crystal  symmetry  case  method  remark  result  measured
rhombohedral perovskite lanthanum aluminate  -  -  DD-PBE0  -  calculated min. direct gap 5.779 eV  band gap = 5.6 eV (single crystal, optical measurement)
tetragonal Sc10CuAu  I4/mmm  -  r2SCAN  -  heat of formation -0.2 eV per atom  -
4H hexagonal silver  -  uniaxial strain ∥ [11-20]: +1.2%  GFN1-xTB (tight binding)  -  lowest zone-center optical phonon frequency (negative if imaginary) 46.10 1/cm  -
hexagonal zinc diphosphide  P6_3/mmc  -  PBEsol  -  D_calc 4.596 g/cm^3; mean nearest-neighbour distance 2.416 angstrom; a-axis lattice constant 3.307 angstrom; cell parameter along the c axis 9.716 angstrom; average nearest-neighbor distance at the 12-coordinate Zn site 2.954 angstrom  ZnP2 (phase not stated): density = 3.51 g/cm³
orthorhombic CoNiB2  Amm2  -  rMS-RPBEl  -  density of states within about 0.2 eV of the Fermi energy 0.484 states/eV per atom; average vF 3.535 10⁵ m/s  -
AuIn2  I4/mcm  -  r2SCAN  -  lowest zone-center optical phonon frequency (negative if imaginary) 27.17 1/cm  -
Sr2InO3F  P4/nmm  on the lattice of Ba2InO3F  HSE06  -  calculated min. direct gap 4.027 eV  -
tetragonal TaIrCoNi  I-4m2  in the TaIrPtNi lattice  LDA  -  density of states within about 0.2 eV of the Fermi energy 1.279 states/eV per atom; average vF 2.402 10⁵ m/s; spin polarization near EF -37.61 %; largest local spin magnetic moment μ_spin 0.638 Bohr magnetons  -
rhombohedral MnHfO3  R-3  -  PBEsol  doubtful  orientationally averaged effective hole mass (harmonic average) 3.916 mₑ  -
tetragonal KAgH3  I4/mmm  -  r2SCAN  doubtful  effective mass of electrons 0.14 mₑ  -
rhombohedral TaMoSi3C5  R3m  -  PET-OMat-S (machine-learned potential)  -  bulk elastic modulus 195 GPa  -
hexagonal SrPd2Al3  P6/mmm  -  SevenNet-l3i5 (machine-learned potential)  -  heat of formation -0.7 eV per atom  -